Calculated properties

According to ωB97M-V//ωB97X-D3(BJ), the product complex of the gas-phase reaction Hf(CH3O)(MeCp)2(CH3) + SiH3OH → Hf(OSiH3)(MeCp)2(CH3) + CH3OH (singlet; second reactant: a molecular model of a lone silanol, in its smallest model; surface modeled: silica) (remark: not checked against measurements) has an enthalpy at 298 K relative to the separated reactants of -56.9 kJ/mol.
According to optB88-vdW//r2SCAN+rVV10, the reaction O-H* + ZrCl4 → O-ZrCl3* + HCl on amorphous SiO2 surface with an OH density of 4.1 nm⁻² (in-plane cell area 1.45 nm²) (remark: not checked against measurements; one patch of a glass that a learned potential made; the slab has a lower form) has a reaction energy (from the separated reactants to the adsorbed products) of -1.06 eV, a reaction energy (from the separated reactants to the separated products) of -0.58 eV and a desorption energy of the gaseous product of 0.49 eV.
At the r2SCAN+rVV10 level, the reaction Ge (adatom) + Si (top layer) → Ge (top layer) + Si (adatom) (an adatom's exchange into the top layer) on 2×1-reconstructed clean Si(001) surface at −3.0% biaxial in-plane strain (in-plane supercell area 2.22 nm²) (remark: a structure isn't fully relaxed; its electronic state is in doubt) shows a zero-point correction to the activation barrier of -0.03 eV.
At the transition-state theory on rev-vdW-DF2//r2SCAN+rVV10 (no better than guessing on published processes) level, the initial uptake of tricarbonyl(2,3-dimethylbutadiene)ruthenium after the inhibitor acetylacetone (enol) (100 Pa; a full layer wherever it stays) on bare TiN(100) substrate compared with an amorphous Si3N4 substrate exposing 4.3 NH2 and 4.3 NH sites per nm² (precursor supplied at 10 Pa) (remark: this method missed its lab check on sticking probabilities; first steps on ideal surfaces, not a film's selectivity; one patch of a glass that a learned potential made; the slab has a lower form; this approach missed its lab check on selectivity; uptake on TiN(100) may be too low) shows a log10 of the uptake rate on TiN(100) over that on Si3N4 (150 °C) of -32.8, a log10 of the uptake rate on TiN(100) over that on Si3N4 (250 °C) of -27.0 and a log10 of the uptake rate on TiN(100) over that on Si3N4 (350 °C) of -23.0.
At the B2GP-PLYP-D3(BJ)//ωB97X-D3(BJ) level, dissociative electron attachment to gas-phase Rh(O)H2 yielding Rh(O)H⁻ + H (remark: not checked against measurements; a ground state's spin is unsure) shows a thermochemical threshold energy at 0 K of 0.41 eV.
According to binary-encounter-Bethe (BEB) theory on Hartree-Fock orbitals with an ωB97M-V threshold, gaseous WCl3(NH2) (name: amidotrichlorotungsten) (remark: not checked against measurements; Hartree-Fock's electronic state may differ from DFT's) has a total electron-impact ionization cross section at 50 eV of 15.0 Å², a total electron-impact ionization cross section at 70 eV of 15.8 Å², a total electron-impact ionization cross section at 100 eV of 15.4 Å², a total electron-impact ionization cross section at 200 eV of 12.1 Å², a total electron-impact ionization cross section at 500 eV of 7.09 Å² and a total electron-impact ionization cross section at 1000 eV of 4.29 Å².
At the DFT-r2SCAN level, Au3Cd5 in I4/mcm shows a lattice constant a of 10.800 Å and a lattice constant c of 5.427 Å. Experiment gives Au3Cd5 (I4/mcm) a = 10.728, c = 5.352 Å (diffraction).
At the r2SCAN+rVV10 level, the reaction [CHO2]* + Hf(NMe2)4 → NMe2* + [CHO2]Hf(NMe2)3 (Hf(NMe2)4 = tetrakis(dimethylamido)hafnium) at a full inhibitor layer of HCOOH (bound by HCOOH + NH2* → CHO2* + NH3; 4.3 per nm²), less one molecule per cell, on amorphous Si3N4 with 4.3 NH2 and 4.3 NH per nm² (1.16 nm² cell) (remark: not checked against measurements; its edge-sharing tetrahedra may be unusually reactive; one patch of a glass that a learned potential made; the slab has a lower form) shows a reaction energy (from the separated reactants to the adsorbed products) of -1.60 eV and a reaction energy (from the separated reactants to the separated products) of -0.83 eV.
At the LAK on r2SCAN geometries level, a Ga atom (bonded to 5 O; to 6 O without the defect; 2.06 Å from the defect) at an O vacancy (charge 0; the missing O was bonded to 3 In and 1 Ga; nearest metals In at 1.4 Å, Ga at 2.1 Å, In at 2.3 Å, In at 2.6 Å and Zn at 3.3 Å) in amorphous In-Ga-Zn oxide (In:Ga:Zn = 3:2:1) (remark: such values missed their lab check; a learned potential made the glass; it may ionize in a larger cell) shows a quadrupole coupling C_Q of ⁷¹Ga of 9.1 MHz.
According to DFT-r2SCAN, an O atom (bonded to 3 In and 1 Zn at 1.99 to 2.20 Å) in amorphous In-Ga-Zn oxide (In:Ga:Zn = 5:1:6) (defect-free, quenched sample 3) (remark: such values missed their lab check; a learned potential made the glass; the sign means little, as η is near 1) has a quadrupole coupling C_Q of ¹⁷O of 1.74 MHz and a field-gradient asymmetry η of 0.95.
At the DFT-HSE06 level, Pca2_1 Hf0.5Zr0.5O2:Ge with 3.12% Ge on the cation sublattice and 3.12% uncompensated O vacancies on the O sublattice (fully relaxed Zr16Hf15GeO62 supercell, one special quasi-random structure) (remark: not checked against measurements) shows a lattice constant a of 5.265 Å, a lattice constant b of 5.041 Å and a lattice constant c of 5.084 Å.
At the r2SCAN+rVV10 level, one Ar atom in porous OSG (SiCOH) network of composition Si27C18O45H54 with three Si atoms for every two methyl groups (most stable site in a single supercell, center 2.83 Å from the nearest unperturbed host atom, shortest guest–host distance d(Ar–H) = 2.98 Å, static) (remark: the glass is a bond-switching model) shows a harmonic wavenumber of the guest with the glass held still (highest mode) of 50 cm-1, a harmonic wavenumber of the guest with the glass held still (2nd highest mode) of 30 cm-1 and a harmonic wavenumber of the guest with the glass held still (3rd highest mode) of 20 cm-1.
At the ωB97M-V without VV10//ωB97X-D3(BJ) level, gaseous IrOF3 (name: trifluorooxoiridium) (remark: not checked against measurements) shows a mean static electronic polarizability of 6.31 Å³.
At the r2SCAN+rVV10 level, TaCl5 adsorbed on a full inhibitor layer of (dimethylamino)trimethylsilane (bound by SiMe3(NMe2) → SiC5H14N* + ½ H2; 2.0 per nm²) on clean tungsten (110) surface (in-plane cell area 1.48 nm²) (remark: it binds more strongly between the inhibitors) shows a shortest distance from the molecule's Cl to the surface's W of 2.57 Å, a height of the precursor's Ta above the undisturbed layer's top heavy atom of 0.0 Å and a net Bader charge of the adsorbed molecule of -0.87 e.
According to r2SCAN+rVV10//rev-vdW-DF2, the reaction Ni(cyclo[CCHCHCHCH])(CH2CHCH2)* → Ni(CH2CHCH2)* + cyclo[CCHCHCHCH]* on Ni(111) (remark: the same calculation in rev-vdW-DF2 missed its lab check; no saddle, and the path may rise further; the top lies below the separated reactants or products) has an energy of the proposed path's top above the adsorbed reactant of 0.92 eV.
At the r2SCAN+rVV10 level, the noncentrosymmetric orthorhombic Pca2₁ polymorph of Hf0.5Zr0.5O2 ((001) layer strained biaxially by -2%, random alloy modelled by a single Hf16Zr16O64 SQS, no domain walls, long axis as 1 and polarization direction as 3, fluorite taken as the nonpolar reference) (remark: not checked against measurements) shows a piezoelectric constant e33 of -0.90 C/m², a piezoelectric constant e31 of -0.90 C/m², a piezoelectric constant e32 of -1.71 C/m², a piezoelectric constant e15 of -0.05 C/m² and a piezoelectric constant e24 of 0.81 C/m².
At the ωB97M-V/SMD//B3LYP-D4 level, H2PO4⁻-assisted hydrolysis of the Si–O bond in SiF3-OSi(OH)3 (SiO2 cluster model) in aqueous solution (with 3 extra explicit water molecules and 1 M etchant, via an associative route) (remark: this method missed its lab check; the change with temperature is unreliable; a lower path may exist) shows a Gibbs energy barrier at 80 °C (largest rise from the reactants or any minimum reached first) of 45.2 kJ/mol, a log10 of the Eyring rate per bond in s⁻¹ (80 °C, 1 mol/L of etchant) of 6.2, a Gibbs energy barrier at 160 °C (largest rise from the reactants or any minimum reached first) of 49.3 kJ/mol and a log10 of the Eyring rate per bond in s⁻¹ (160 °C, 1 mol/L of etchant) of 7.0.
At the DFT-r2SCAN level, heavily arsenic-doped 3C-SiC (F-43m, doping concentration 3.0×10²¹ cm⁻³, 6.25% C-site substitution) (neutral dopants in a periodic supercell, undoped r2SCAN lattice parameters, without SOC) (remark: the same calculation in HSE06 missed its lab check) shows an optical effective mass (undoped host with as many electrons in rigid bands) of 0.413 m_e and a unscreened plasma energy (undoped host with as many electrons in rigid bands) of 3.18 eV.
According to harmonic transition-state theory on r2SCAN+rVV10//rev-vdW-DF2, the splitting of cyclo[CH2CH2CHCHCH] into cyclopentadiene and atomic hydrogen on molybdenum (321) (all species adsorbed) (remark: the same calculation in rev-vdW-DF2 missed its lab check on barriers) has a log10 of the forward rate constant in s⁻¹ (200 °C) of 10.1, a log10 of the forward rate constant in s⁻¹ (300 °C) of 10.5, a log10 of the forward rate constant in s⁻¹ (400 °C) of 10.8 and a log10 of the backward rate constant in s⁻¹ (300 °C, per site at unit coverages) of 4.8.
According to TASK on r2SCAN geometries, InAs:C (F-43m, [C] = 1.1×10²¹ cm⁻³, 6.25% of the As sublattice) (regular array of uncharged dopant atoms, r2SCAN+rVV10-optimized cell of the undoped host, spin-orbit effects omitted) (remark: not checked against measurements) has a Fermi level below the valence band edge (undoped host with as many holes in rigid bands) of 0.292 eV and a density of states at the Fermi level (undoped host with as many holes in rigid bands) of 6.1e+21 per eV per cm³.
At the LAK on r2SCAN geometries level, an O atom (bonded to 1 In, 1 Ga and 1 Zn; 2.84 Å from the defect) at interstitial H (charge +1; as a hydroxyl; nearest metals Ga at 2.4 Å, In at 2.5 Å, Ga at 2.7 Å, Ga at 2.8 Å and In at 3.2 Å) in amorphous In-Ga-Zn-O (In:Ga:Zn = 2:2:1) (remark: such values missed their lab check; a learned potential made the glass; the sign means little, as η is near 1) shows a quadrupole coupling C_Q of ¹⁷O of 4.59 MHz.
According to RPBE//rev-vdW-DF2, Al(C2H5)3* + RuCl2(CO)3* -> Al(C2H5)3Cl* + RuCl(CO)3* on Al-terminated RuAl (100) (remark: this method puts whole depositions too far uphill; a pose with a barely broken bond is lower) has a reaction energy (each species adsorbed separately) of -0.47 eV.
At the HISS level, interstitial hydrogen close to the interface of a-HfO2 on 1L MoS2 (0.3 Å into the monolayer MoS2 from interface 1, bonded to 1 O at charge +1, bonded to 1 Hf at charge -1, Fermi level at the VBM of monolayer MoS2, against H2 molecules) (remark: one site in one model; its depth differs with its charge; not checked against measurements) shows a formation energy (charge -1) of 3.06 eV.
At the HSE06 on r2SCAN geometries level, a Ga atom (bonded to 4 O; 3.92 Å from the defect) at an O vacancy (charge 0; the missing O was bonded to 1 Ga and 3 Zn; nearest metals Zn at 1.7 Å, Ga at 1.8 Å, Zn at 2.2 Å, Zn at 3.3 Å and Zn at 3.5 Å) in low-density amorphous InGaZnO4 (5.53 g/cm³) (remark: such values missed their lab check; a learned potential made the glass) shows a quadrupole coupling C_Q of ⁷¹Ga of 22.6 MHz.
At the rev-vdW-DF2 level, an adlayer of TiCp on Si-terminated C49-TiSi2(021) (axes a < c < b) (slab cell with a surface area of 1.36 nm²) (remark: not checked against measurements) shows a mean formation energy per adsorbate (0.7 per nm², against Ti(s), CH4(g) and H2(g)) of 2.84 eV, a mean formation energy per adsorbate (1.5 per nm², against Ti(s), CH4(g) and H2(g)) of 2.87 eV, a mean formation energy per adsorbate (2.2 per nm², against Ti(s), CH4(g) and H2(g)) of 3.05 eV and a mean formation energy per adsorbate (2.9 per nm², against Ti(s), CH4(g) and H2(g)) of 3.28 eV.
According to CCSD(T)//ωB97X-D3(BJ), the Al(OSiH3) + H⁻ channel of DEA to gaseous AlH(OSiH3) (remark: not checked against measurements) has a thermochemical threshold energy at 0 K of 0.69 eV.
At the RPBE//rev-vdW-DF2 level, the reaction CHCHCHCCHCO* + O* → CCHCHCCHCO* + OH* on Ir(111) shows an activation barrier from the separately adsorbed reactants of 1.56 eV.
According to LDA on r2SCAN+rVV10 geometries, a free-standing (111) film of 2 cation layers cut from polar orthorhombic (Pca21) ZrO2 (polar axis c, 1×2 cell, with 1 × (O²⁻ added on the positive face and O²⁻ taken off on the negative face) per 92 Å² cell, faces named by its polarization as cut) (remark: not checked against measurements; the film left that phase as it relaxed, and what it became depends on the search) has an excess energy per surface area (mean of both faces, relative to the crystal) of 1.275 J/m², an energy relative to the bulk monoclinic (P21/c) phase of 950.6 meV per cation, an energy change from the bare film (per pair of charges put on the faces, negative if favorable) of -1.524 eV and a vacuum level at the polarization's positive face minus that at its negative face of 0.03 eV.
At the TASK on r2SCAN geometries level, bulk GaN (P63mc) in which zinc occupies 2.78% of the gallium positions (impurity density 1.2×10²¹ cm⁻³) (neutral dopants in a periodic supercell, undoped r2SCAN lattice parameters, without SOC) (remark: the same calculation in HSE06 missed its lab check; the mass is rough, as the band is strongly mixed) shows an optical effective mass of the holes of 1.48 m_e and a unscreened plasma energy of 1.07 eV.
According to ωB97M-V/SMD//B3LYP-D4, the initial intermediate in aqueous-phase Ga–As bond breaking by HF2⁻ in the Ga(OH)2(H2O)–AsH2 cluster model of GaAs (3 further explicit waters, etchant at 1 mol/L, a path on which the metal first binds the new group; at this point: with the bond whole and a new group other than water on the metal) has a Ga-As Wiberg bond order (bond to the leaving group) of 0.98, an intrinsic atomic orbital charge on the central Ga of 1.10 e, an intrinsic atomic orbital charge on the leaving As of -0.12 e and a Ga-F Wiberg bond order (new bond) of 0.51.
At the rev-vdW-DF2 level, the sublimation Zn2(C7H16NO)2(Et)2(s) → Zn2(C7H16NO)2(Et)2(g) (C7H16NO has SMILES CN(C)CCC(C)(C)[O-]) (crystalline molecular solid, P21/c symmetry, primitive-cell Z = 2) (remark: this method missed its lab check on differences between like compounds) shows a change in zero-point energy on sublimation of -3.2 kJ/mol.
At the r2SCAN+rVV10 level, monoclinic (P21/c) HfO2 with Al on 18.8% of the cation sites and compensating vacancies on 4.69% of the O sites (stress-free, one quasi-random Hf26Al6O61 cell) shows a mean static permittivity (at fixed strain) of 16.4, a lowest principal static permittivity (at fixed strain) of 14.5, a middle principal static permittivity (at fixed strain) of 16.9 and a highest principal static permittivity (at fixed strain) of 17.8.